Simulation summary

r2SCAN+rVV10 predicts that VTeF (Cmc21) has a maximum local magnetic moment of 2.51 μ_B, a saturation magnetization of 0.16 T, an unsigned degree of spin polarisation at EF of 67 % and an E(lowest non-FM order) − E(FM) of -18 meV per magnetic atom. r²SCAN gives Ti2Y2Si3 (Cmcm, orthorhombic) (remark: the magnetic order is undecided) a maximum local magnetic moment of 0.69 μ_B, a saturation magnetization of 0.00 T, an unsigned degree of spin polarisation at EF of 0.00 % and an E(lowest non-FM order) − E(FM) of -2 meV per magnetic atom. r2SCAN+rVV10 predicts that MgMnFeS3 (P4/nmm) has a maximum local magnetic moment of 3.57 μ_B, a saturation magnetization of 0.00 T, an unsigned degree of spin polarisation at EF of 0.00 % and an E(lowest non-FM order) − E(FM) of -482 meV per magnetic atom. r²SCAN gives Sc9B (R-3m, rhombohedral) (remark: the magnetic order is undecided) a maximum local magnetic moment of 0.47 μ_B, a saturation magnetization of 0.00 T, an unsigned degree of spin polarisation at EF of 0.00 % and an E(lowest non-FM order) − E(FM) of -1 meV per magnetic atom. r²SCAN predicts that MnTa7Ti4 (P4/mmm, tetragonal) (remark: the magnetic order is undecided) has a maximum local magnetic moment of 3.32 μ_B, a saturation magnetization of 0.09 T, an unsigned degree of spin polarisation at EF of 6 % and an E(lowest non-FM order) − E(FM) of 0.0 meV per magnetic atom. r2SCAN+U predicts that nickel orthosilicate (Ni2SiO4) (Pnma, orthorhombic) has a maximum local magnetic moment of 1.72 μ_B, a saturation magnetization of 0.00 T and an E(lowest non-FM order) − E(FM) of -4 meV per magnetic atom. In experiments on it, the ordered moment is 2.08 μB (for Ni, 2 K, neutron powder diffraction). r2SCAN+rVV10 gives UAu2Te6 (P21/m, monoclinic) (remark: the magnetic order is undecided) a maximum local magnetic moment of 2.40 μ_B, a saturation magnetization of 0.00 T, an unsigned degree of spin polarisation at EF of 4 % and an E(lowest non-FM order) − E(FM) of -1 meV per magnetic atom. r2SCAN+rVV10 gives Cr2Ni2Se5 (C2/m, monoclinic) (remark: the magnetic order is undecided) a maximum local magnetic moment of 2.94 μ_B, a saturation magnetization of 0.43 T and an unsigned degree of spin polarisation at EF of 87 %. r2SCAN+U gives Au2Co2O5 (P-1, triclinic) a maximum local magnetic moment of 2.35 μ_B, a saturation magnetization of 0.00 T, an unsigned degree of spin polarisation at EF of 0.00 % and an E(lowest non-FM order) − E(FM) of -12 meV per magnetic atom. r²SCAN predicts that cobalt metastannate (CoSnO3) (R3c, rhombohedral) has a maximum local magnetic moment of 2.50 μ_B, a saturation magnetization of 0.00 T and an E(lowest non-FM order) − E(FM) of -30 meV per magnetic atom. r²SCAN predicts that CrGe2 (I4/mcm) has a maximum local magnetic moment of 2.50 μ_B, a saturation magnetization of 0.00 T, an unsigned degree of spin polarisation at EF of 0.00 % and an E(lowest non-FM order) − E(FM) of -163 meV per magnetic atom. r²SCAN predicts that Ru2CaO5 (Immm, orthorhombic) (remark: the magnetic order is undecided) has a maximum local magnetic moment of 0.21 μ_B, a saturation magnetization of 0.00 T, an unsigned degree of spin polarisation at EF of 0.00 % and an E(lowest non-FM order) − E(FM) of -3 meV per magnetic atom. r2SCAN+U gives RbTlFeCrVO9P (C2/m, monoclinic) (remark: the magnetic order is undecided) a maximum local magnetic moment of 3.95 μ_B, a saturation magnetization of 0.00 T and an E(lowest non-FM order) − E(FM) of -35 meV per magnetic atom. r²SCAN gives Hf2Fe9Ge4Si2 (R-3m) a maximum local magnetic moment of 2.63 μ_B, a saturation magnetization of 0.44 T, an unsigned degree of spin polarisation at EF of 18 % and an E(lowest non-FM order) − E(FM) of -53 meV per magnetic atom. r²SCAN predicts that VBeCsS3 (C2/m, monoclinic) (remark: the magnetic order is undecided) has a maximum local magnetic moment of 1.73 μ_B, a saturation magnetization of 0.18 T and an E(lowest non-FM order) − E(FM) of 0.0 meV per magnetic atom. r²SCAN predicts that hexagonal iron germanide (remark: the magnetic order is undecided) has a maximum local magnetic moment of 2.34 μ_B, a saturation magnetization of 0.00 T, an unsigned degree of spin polarisation at EF of 0.00 % and an E(lowest non-FM order) − E(FM) of -1 meV per magnetic atom. In experiments on it, the ordered moment is 1.6 μB (single crystal, for Fe, 4.2 K, single-crystal neutron diffraction). In experiments on FeGe (B20, P213), the saturation moment per atom is 0.5 μB (bulk, field-saturated helimagnet).